Bi6GaNb3O18 (P1) was studied in DFT (r2SCAN), where its mean Bader basin volume (Bi) equals 18.2 Å³, its mean Bader basin volume (Ga) equals 7.4 Å³, its mean Bader basin volume (Nb) equals 9.3 Å³ and its mean Bader basin volume (O) equals 13.1 Å³.
TaGa3 (Imm2) was studied in DFT (r2SCAN), where its nearest neighbours (Ga–Ga) equals 2.76 Å and its nearest neighbours (Ta–Ga) equals 2.77 Å.
Ti4Mo2C3S3 (C2/c) was studied in hybrid DFT (HSE06), where its calculated band gap equals 0.00 eV.
LiMgBrCl2 (P21/m) was studied in DFT (r2SCAN), where its r2SCAN gap without the coupling equals 5.87 eV.
Within DFT (r2SCAN), Cr2NiRh (P4/mmm) is found to have a permittivity at 633 nm (ε1) of 11 and a permittivity at 633 nm (ε2) of 24.
CoRh3Sb4 (Pm) was studied in hybrid DFT (HSE06), where its calculated band gap equals 0.00 eV.
Na2SnS3·7H2O (P-1) was studied in r2SCAN+rVV10, where its nearest neighbours (O–H) equals 0.97 Å, its nearest neighbours (H–S) equals 2.23 Å, its nearest neighbours (Na–O) equals 2.32 Å and its nearest neighbours (Sn–S) equals 2.33 Å.
Within DFT (r2SCAN), TmZnGa (P6_3/mmc) is found to have a formation energy of -0.63 eV/atom.
Within DFT (r2SCAN), ZrTaO4 (P2_1/c) is found to have a bulk modulus of 229 GPa.
Within r2SCAN+U, Cs2UCl7 (C2/c) is found to have a field gradient Vzz (Cs) of -4.95 ×10²¹ V/m², a field gradient's asymmetry (Cs) of 0.80, a quadrupole coupling size (Cs) of 0.411 MHz and a highest NQR line (Cs) of 0.082 MHz.
Within DFT (r2SCAN), Ba2YGaO5 (P2_1/c) is found to have an elastic constant (C46) of 0.9 GPa.
K4SrPu3O12 (Im-3m) was studied in DFT (r2SCAN), where its site moments (Pu) equals 1.92 μB.
Within r2SCAN+rVV10 shifted to the HSE06 gap, RbKSnS3 (P-1) is found to have an onset of direct absorption at 1 per μm of 3.46 eV, a calculated onset above band gap of 0.06 eV, an onset of direct absorption at 10 per μm of 3.92 eV, a direct absorption at 589 nm of 0.00 per μm and an efficiency of an ideal solar cell 0.5 μm thick by direct absorption of 1.4 %.
Within DFT (r2SCAN), Y4MgIn2 (R-3m) is found to have a plasma frequency of 1.21 eV, a rms Fermi velocity of 1.86 ×10⁵ m/s, a resistivity times mean free path of 71.7 ×10⁻¹⁶ Ω m², a lowest plasma frequency of 1.08 eV, a highest plasma frequency of 1.27 eV and a resistivity times mean free path along best axis of 67.8 ×10⁻¹⁶ Ω m².
Within DFT (r2SCAN), MgAu5Zn (P4/mmm) is found to have a field gradient Vzz (Mg) of -0.01 ×10²¹ V/m², a field gradient Vzz (Zn) of 0.59 ×10²¹ V/m², a field gradient's asymmetry (Zn) of 0.00, a quadrupole coupling size (Zn) of 1.74 MHz and a highest NQR line (Zn) of 0.523 MHz.
Within r2SCAN+rVV10, Pb3SI3Br (P2_1/m) is found to have an electrons per atom (filled shells, Pb 6s) of 2.0, a band centre from the valence band top (filled shells, Pb 6s) of -6.96 eV, an electrons per atom (filled shells, Pb 6p) of 1.5, an electrons per atom (filled shells, S 3p) of 4.6, a band centre from the valence band top (filled shells, S 3p) of -1.76 eV and an electrons per atom (filled shells, I 5p) of 5.3.
KBePuSe3 (P2_1/m) was studied in r2SCAN+rVV10, where its energy above hull equals 79 meV/atom, its cohesive energy equals 4.23 eV/atom, its density equals 5.27 g/cm³ and its formation energy with spin-orbit coupling equals -1.446 eV/atom.
KMoH2Cl8 (P-1) was studied in r2SCAN+U+rVV10, where its site moments (Mo) equals 0.76 μB.
Within DFT (r2SCAN), Y2CuSn (Amm2) is found to have a resistivity times mean free path along worst axis of 48.7 ×10⁻¹⁶ Ω m².
Within r2SCAN+U+rVV10, Cr3(PO4)4 (Cccm) is found to have a magnetisation of 0.22 T and a spin polarisation at Fermi level of 100 %.
Within DFT (r2SCAN), AlPu3S6 (Cmc2_1) is found to have an electron mass (along c) of 8.8 m_e and an electron mass (along a) of 29 m_e.
BaSrSeS (R3m) was studied in DFT (r2SCAN), where its r2SCAN gap without the coupling equals 2.50 eV.
Measurements on MgAgSb (I-4c2) find a band gap of 0.16 eV (estimate from experiment). Within hybrid DFT (HSE06), β-MgAgSb (P4/nmm) is found to have a calculated band gap of 0.00 eV.
Sr8MgPt2 (C2/m) was studied in DFT (r2SCAN), where its field gradient Vzz (Mg) equals -0.95 ×10²¹ V/m², its field gradient's asymmetry (Mg) equals 0.19, its quadrupole coupling size (Mg) equals 4.56 MHz and its highest NQR line (Mg) equals 1.36 MHz.